InZnNO(010) surface (Pmc2₁, no. 26), 11.6 Å thin film / GW (G0W0@r2SCAN) / computed band gap 1.23 eV
ytterbium oxide chloride (C2/m, no. 12) / B3LYP (remark: 4f levels left out) / computed band gap 6.39 eV
SrCa2Zn2 (I4/mmm), (100) surface, 9.8 Å film / r²SCAN / computed band gap 0.00 eV
Sc₃La₂(112̄0) surface (R3̄m, no. 166), 3.4 Å thin film / HSE / computed band gap 0.00 eV
CoMnB₂ (Pmc2₁, no. 26) / HSE / computed band gap 0.00 eV
MgSnSb2 (I-42d), (110) surface, 9.2 Å film / SCAN / computed band gap 0.51 eV
Ga₅FeHf (P4/mmm, no. 123) / TASK / computed band gap 0.00 eV
ZnAgAuPt(110) surface (P4mm, no. 99), 8.1 Å thin film / optB88-vdW / computed band gap 0.00 eV
PbTe (P63/mmc), (11-20) surface, 6.7 Å film / GGA-PBEsol / computed band gap 0.00 eV; vs experiment: bulk PbTe (rock salt, Fm-3m): band gap = 0.19 eV (4 K, earlier experiment)
Bi2SnO5 (Cmc21) / GW (G0W0@HSE06) / computed band gap 3.35 eV
Zn₃Cd₂STe₄ (R3m, no. 160) / HISS / computed band gap 1.37 eV
GaNi₂Y₂(010) surface (Immm, no. 71), 10.6 Å thin film / r2SCAN+rVV10 / computed band gap 0.00 eV